First-principles data

hexagonal ZnTiN<sub>2</sub> in P6<sub>3</sub>/mmc
functional: HSE
theoretical E<sub>g</sub> (direct): 1.84 eV

tetragonal ErZnAsO in P4/nmm
functional: HSE
density ρ: 7.93 g/cm3
energy above the convex hull of competing phases: -3 meV atom⁻¹

hexagonal Zn<sub>4</sub>In<sub>2</sub>O<sub>7</sub> in P6<sub>3</sub>/mmc
functional: r²SCAN
density ρ: 6.11 g/cm3
energy above the convex hull of competing phases: 79 meV atom⁻¹
atomisation energy per atom: 3.99 eV atom⁻¹

La2NHCl2 in Ibam
functional: HSE
theoretical E<sub>g</sub> (direct): 4.13 eV
theoretical electronic band gap E<sub>g</sub> with SOC included: 4.12 eV
density ρ: 5.04 g/cm3
energy above the convex hull of competing phases: -58 meV atom⁻¹

NbReSi in Pnma, (101) surface
functional: r²SCAN
electron work function: 4.43 eV

orthorhombic La<sub>2</sub>Ni<sub>2</sub>Ag in Cmmm
functional: r²SCAN
net magnetization: 0.00 μB/atom

cubic Zr<sub>63</sub>Ru in Im-3m
functional: r²SCAN
theoretical bandgap: 0.00 eV

orthorhombic Ba<sub>2</sub>Lu<sub>2</sub>O<sub>5</sub> in Ima2, (011) slab
functional: r²SCAN
remark: may be polar
γ<sub>surf</sub>: 1.10 J m-2

Mg16Co15PbGe16 in I-42m
functional: r²SCAN
density ρ: 5.79 g/cm3
energy above the convex hull of competing phases: 62 meV atom⁻¹
atomisation energy per atom: 3.55 eV atom⁻¹
total DOS at the Fermi energy: 0.45 per eV per atom

tetragonal LaAu<sub>5</sub>Zn in I-4m2
functional: r²SCAN
formation energy per atom: -0.54 eV atom⁻¹

orthorhombic SrGe<sub>2</sub> in Pnma
functional: r²SCAN
volume: 27.0 Å³/atom
lab value: SrGe2 (P-3m1): volume = 25.11 Å³/atom (diffraction)

orthorhombic LuCuS<sub>2</sub> in Pnma
functional: HSE
theoretical bandgap: 2.71 eV

orthorhombic LaCuGe<sub>2</sub> in Cmcm, compare: elements
functional: RPBE
V<sub>0</sub> (RPBE): 21.03 Å³/atom
RPBE enthalpy of formation ΔH<sub>f</sub> at 0 K: -0.604 eV atom⁻¹

trigonal Ta<sub>2</sub>CH<sub>2</sub> in P-3m1
functional: r²SCAN
modulus of rigidity: 102 GPa
E: 267 GPa

tetragonal ScNi<sub>4</sub>Ge<sub>2</sub> in P4<sub>2</sub>/mnm, compare: elements
functional: GGA-PBEsol
volume calculated with the PBEsol functional: 13.02 Å³/atom
formation energy calculated with the PBEsol functional: -0.555 eV atom⁻¹

orthorhombic YPdCu in Cmcm, (001) slab
functional: r²SCAN
γ<sub>surf</sub>: 1.27 J m-2

BaRhBi in C2/m, (010) surface, slab: large
functional: BEEF-vdW, on RPBE's structures
C adsorption energy (BEEF-vdW): 2.08 eV

monoclinic Tl<sub>2</sub>ThTe<sub>3</sub> in C2/m
functional: HSE
theoretical bandgap: 1.75 eV

orthorhombic LaGe<sub>3</sub> in Cmcm
functional: r²SCAN
incompressibility: 71 GPa

PbSn4Te5 in I4/mmm
functional: evGW0
theoretical bandgap: 0.43 eV

Hf3Te2 in P-3m1
functional: r²SCAN+rVV10
formation energy per atom: -0.27 eV atom⁻¹

hexagonal Co2Ge in P63/mmc
functional: r²SCAN
largest site-resolved magnetic moment: 1.57 μ_B
J<sub>s</sub>: 0.00 T
absolute value of the spin polarization at E<sub>F</sub>: 0.00 %
energy advantage of parallel spin alignment over the best alternative arrangement: -40 meV per magnetic atom

NaCl-type SrS, (100) slab
functional: r²SCAN
IP: 4.76 eV

Sr2NiCu in P63/mmc, (0001) surface, no spin
functional: r²SCAN+rVV10
electron work function: 2.82 eV

orthorhombic MgCd<sub>2</sub>S<sub>3</sub> in Cmc2<sub>1</sub>
functional: G0W0 with spin-orbit coupling
theoretical bandgap: 3.42 eV

Ge2SeS in Pmc21
functional: r²SCAN+rVV10
volume: 22.4 Å³/atom

orthorhombic BiInO<sub>4</sub> in Cmmm
functional: HSE
theoretical bandgap: 0.80 eV

monoclinic Ni<sub>3</sub>Mo<sub>2</sub>O<sub>8</sub>(TeO<sub>3</sub>) in C2/m, (11-1) slab
functional: r²SCAN+U
energy of adsorption E<sub>ad</sub> of H bound to an anion: -0.49 eV

orthorhombic DyMnGe in Pnma
functional: r²SCAN
mean formation energy of a set of vacancies: 1.74 eV

orthorhombic Fe<sub>2</sub>Co<sub>3</sub>Al in Cmmm
functional: r²SCAN
mean formation energy of a set of vacancies: 1.81 eV

tetragonal UPt<sub>8</sub> in I4/mmm, neutral V<sub>Pt</sub> center
functional: r²SCAN
total magnetic moment change ΔM upon vacancy formation: 0.00 μ_B

Bi3SbO7 in P-1, (110) surface
functional: the study of adsorption in HSE06+D4 (starting from r²SCAN's structures)
CO adsorption energy (HSE06+D4): -0.30 eV